r²SCANh run on MnSe2O6 (P21/c) finished: largest atomic spin magnetic moment = 2.905 μ_B
PBE0@PBE run on Li2PNbS6 (R3), uniaxially strained by -1% along [1-100] (remark: doubtful: the k-points may have missed a band edge, or a crossing of bands) finished: calculated bandgap energy = 2.08 eV
DFT-PBE run on Na3CaYSe4 (P-43m) finished: electron effective mass = 0.38 m0
PW91 run on Ba2LaTaO6 (R-3), +4.5% biaxial strain in the (0001) plane finished: electron effective mass = 0.73 m0
DFT (LDA) run on CdZnSeTe (P3m1) finished: cell volume per atom = 26.8 Å3/atom
DFT-PBEsol run on NaTiAs (P4/nmm) finished: bulk modulus K = 45 GPa
DFT-PBE run on NbPbSi2Ge4 (Pm) finished: density ρ = 6.033 g/cc, ⟨d_NN⟩ = 2.525 Å, unit cell dimension a = 8.304 Å, b-axis length = 3.867 Å, unit-cell parameter c = 11.57 Å, β (conventional cell) = 106.6 degrees
DFT (LDA) run on InVP2Br2 (P-6m2) finished: electronic DOS in a window of about ±0.2 eV centered on the Fermi energy = 0.573 states/eV per atom
DFT (LDA) run on SnHfSiO6 (P2), uniaxially strained by +3% along [010] (remark: doubtful) finished: harmonic average of the effective mass of holes over crystal directions = 2.748 m0
DFT-PBEsol run on sphalerite-type CdSe finished: calculated E_g^dir = 0.474 eV [lab value: band gap 1.7 eV (zincblende, 300 K)]
DFT-HSE06 run on ZrSSe, sheet, +2% biaxial strain in its plane (remark: doubtful) finished: ionization potential (IP) = 6.37 eV
LDA (VWN) run on CdHgS2 (P4/mmm) finished: electronic DOS in a window of about ±0.2 eV centered on the Fermi energy = 0.286 states/eV per atom, mean Fermi speed = 5.274 10⁵ m/s
PET-MAD-S 1.6 (machine-learned potential) run on HfZrSi2S8 (P422) finished: E_f = -1.07 eV per atom
PBE0@PBE run on InGaPAs (P-4m2) finished: calculated bandgap energy = 1.83 eV
SCAN run on Pb2ZrTiO6 (Pmm2), +0.5% biaxial strain in the (001) plane (remark: doubtful) finished: electron effective mass = 0.50 m0
DFT-PBEsol run on CaHfCd6 (P4/mmm), uniaxially strained by -1.6% along [100] finished: unit-cell parameter c = 4.542 Å, density ρ = 8.613 g/cc, ⟨d_NN⟩ = 2.996 Å, shortest Ca–neighbor distance in the first coordination shell = 3.051 Å, maximum distance from Ca to its first-shell neighbors = 3.207 Å, mean ε_trans = 0.389 %
DFT-PBEsol run on Sn2ZrTiO6 (P4/mmm) finished: cell volume per atom = 13.0 Å3/atom
SCAN run on AlIn3N2As2 (Pm) finished: electronic DOS in a window of about ±0.2 eV centered on the Fermi energy = 0.103 states/eV per atom
DFT-PBEsol run on α-Ga, uniaxially strained by +1% along [010] (remark: without LO-TO splitting) finished: top zone-centre optical mode = 238 cm^-1 [lab value: unstrained Ga (Cmce): highest zone-centre phonon 246 cm⁻¹ (Raman scattering)]
RPBE run on Mn3Ge (Pm-3n), uniaxially strained by +2% along [001] finished: electronic DOS in a window of about ±0.2 eV centered on the Fermi energy = 1.387 states/eV per atom, spin polarization ratio near the Fermi energy = 42.01 %, largest atomic spin magnetic moment = 1.173 μ_B [lab value: unstrained Mn3Ge (D0_19, P63/mmc): ordered moment 2.4 μB (for Mn, 77 K, composition Mn3.4Ge)]
MACE-MPA-0 (machine-learned potential) run on CoNiCuSn (P21/m), uniaxially strained by +0.75% along [001] finished: cell volume per atom = 13.4 Å3/atom
MACE-MPA-0 (machine-learned potential) run on Zn2HfSnO6 (R3), (0001) biaxial strain, ε = +2% (remark: doubtful) finished: energy difference ΔE with respect to the unstrained lattice = 9.449 meV atom⁻¹, half-trace of the in-plane stress tensor (compression negative) = 6.330 GPa
DFT-PBEsol run on TiO2 (P42/nmc) (remark: doubtful: the cell is unstable against strain in DFT) finished: second-order elastic constant C11 = 300.0 GPa, second-order elastic constant C12 = 331.8 GPa, second-order elastic constant C13 = 67.77 GPa, second-order elastic constant C33 = 193.5 GPa, second-order elastic constant C44 = -152.1 GPa
rSCAN run on ZrAs2 (Pnma) finished: electronic DOS in a window of about ±0.4 eV centered on the Fermi energy = 0.161 states/eV per atom